First-principles data

Formula	Space group	Case	Method	Remark	Result	experimental value
ZrWC	Pm, No. 6	-	DFT-LDA	-	density of states within about 0.4 eV of the Fermi energy 0.467 states/eV per atom	-
BaCuOF	P4/nmm, No. 129	-	SevenNet-0 (machine-learned potential)	-	elastic constant C11 34.61 GPa; elastic constant C12 85.18 GPa; elastic constant C13 58.45 GPa; elastic constant C33 143.3 GPa; elastic constant C44 -13.19 GPa	-
HfNbN2	P4/mmm, No. 123	uniaxial [100] strain of +2%	DFT (PBEsol)	doubtful	E_strained − E_unstrained 3.577 meV per atom	-
Cd2HgS2Se	P3m1, No. 156	-	Stillinger-Weber (force field)	-	elastic constant C44 29.06 GPa; Poisson's ratio (Voigt–Reuss–Hill average) 0.268; aggregate compressional wave velocity VP 4.085 km/s; S-wave velocity of the polycrystalline material 2.299 km/s; Debye temperature from elastic constants 257.4 K	-
thiospinel FeNi2S4	-	(111)-plane biaxial strain: +1.5%	DFT (PBEsol)	-	density of states within about 0.4 eV of the Fermi energy 0.558 states/eV per atom; E_strained − E_unstrained 3.794 meV per atom; avg. in-plane stress (+ = tension) 2.809 GPa	-
TiTaO4	I41md, No. 109	-	r2SCAN meta-GGA	-	formation energy per atom -3.2 eV per atom	-
SnGe9	Imm2, No. 44	-	SCAN	-	formation energy per atom 0.0 eV per atom	-
Cs3Co2F9	P63/mmc, No. 194	-	r2SCAN meta-GGA	-	largest atomic spin magnetic moment 3.190 μ_B	-
GeSi7C8	R3m	-	r2SCAN meta-GGA	-	average volume per atom 11 Å3/atom	-
GeBiSbTe4	C2/m, No. 12	under biaxial strain of +1% in the (010) plane, other dimensions fixed	DFT (PBEsol)	-	calculated energy gap 0.0 eV	unstrained GeBiSbTe4 (trigonal, R-3m): band gap = 0.2 eV
InSrN	P42/mmc, No. 131	-	PET-MAD-S 1.6 (machine-learned potential)	-	formation energy per atom -0.3 eV per atom	-
YAlSe3	Imma, No. 74	-	DFT (PBE)	doubtful: it includes the strain energy of another functional's geometry	formation energy per atom -1.2 eV per atom	-
Sr2TiN2Cl2	I4/mmm, No. 139	-	DFT (PBEsol)	doubtful: the gap is so narrow that the bands may be crossed or inverted	calculated direct band gap 0.379 eV	-
W2MoS6	-	sheet, +2.4% uniaxial strain in its plane, at right angles to a shortest lattice vector	r2SCAN meta-GGA	-	E_vac − E_VBM 6.0 eV	-
TiW2	I4/mmm, No. 139	-	PET-OMAD-S (machine-learned potential)	-	bulk elastic modulus 207 GPa	-
CsLaMoO5	P4/nmm, No. 129	pressure: 9 GPa	DFT (PBE)	-	me* 4.45 m0	-
zinc blende AlP	F-43m, No. 216	+1.12% shear, axes [110] and [001]	PBE0	-	calculated direct band gap 5.027 eV	unstrained AlP (F-43m): smallest direct gap = 3.6 eV (298 K)
SiO2	C2/c	+1.6% biaxial strain in the (010) plane	MACE-MPA-0 (machine-learned potential)	-	average volume per atom 16 Å3/atom	unstrained SiO2 (C2/c): volume = 17.22 Å³/atom (diffraction)
Lu2Pd2Sn	P4/mbm, No. 127	-	r2SCAN+rVV10	-	formation energy per atom -1.0 eV per atom	-
CrNbN2	Fd-3m, No. 227	-	r2SCAN meta-GGA	-	density of states within about 0.4 eV of the Fermi energy 0.428 states/eV per atom; spin polarisation in the vicinity of the Fermi level 23.49 %; largest atomic spin magnetic moment 2.618 μ_B	-
rhombohedral BaTiO3	-	-	HSE06 hybrid DFT	-	calculated direct band gap 3.960 eV	BaTiO3 (P4mm): smallest direct gap = 3.05 eV (298 K, optical absorption)
Pb2TiZrO6	P4/mmm, No. 123	-	r2SCAN meta-GGA	-	average volume per atom 13 Å3/atom	-
ZrTe2	P-3m1, No. 164	-	PBE+D3(BJ)	-	average volume per atom 28 Å3/atom	-
Pt2SSe3	-	2D sheet, isotropic in-plane strain of +2.4%	DFT (PBEsol)	doubtful	CBM depth below vacuum 4.7 eV	-
HfVO4	I-4m2, No. 119	relaxed from F222	DFT (PBEsol)	-	formation energy per atom -3.0 eV per atom	-
WVO4	P-6m2, No. 187	-	PBE+D3(BJ)	-	magnetic moment per atom 0.1 Bohr magnetons per atom	-
TiSiC2	P63mc	-	PET-OMAD-S (machine-learned potential)	-	elastic constant C44 49.78 GPa; Poisson's ratio (Voigt–Reuss–Hill average) 0.309; aggregate compressional wave velocity VP 8.926 km/s; S-wave velocity of the polycrystalline material 4.692 km/s; Debye temperature from elastic constants 689.4 K	-
MnP-type PdSn	-	-	PET-OMat-S (machine-learned potential)	-	average volume per atom 20 Å3/atom	volume = 18.74 Å³/atom (diffraction)
GaInP2	Ima2, No. 46	-	DFT (PBEsol)	-	formation energy per atom -0.3 eV per atom	-
LiScS2	R3m, No. 160	-	optB88-vdW	-	me* 1.82 m0	-
Zn3S2Se	P3m1	+2% biaxial strain in the (0001) plane	DFT (PBEsol)	-	strain along the (0001) plane normal -1.246 %	-
KLiNb2Se6	R32	-	DFT (PBE)	-	average volume per atom 25 Å3/atom	-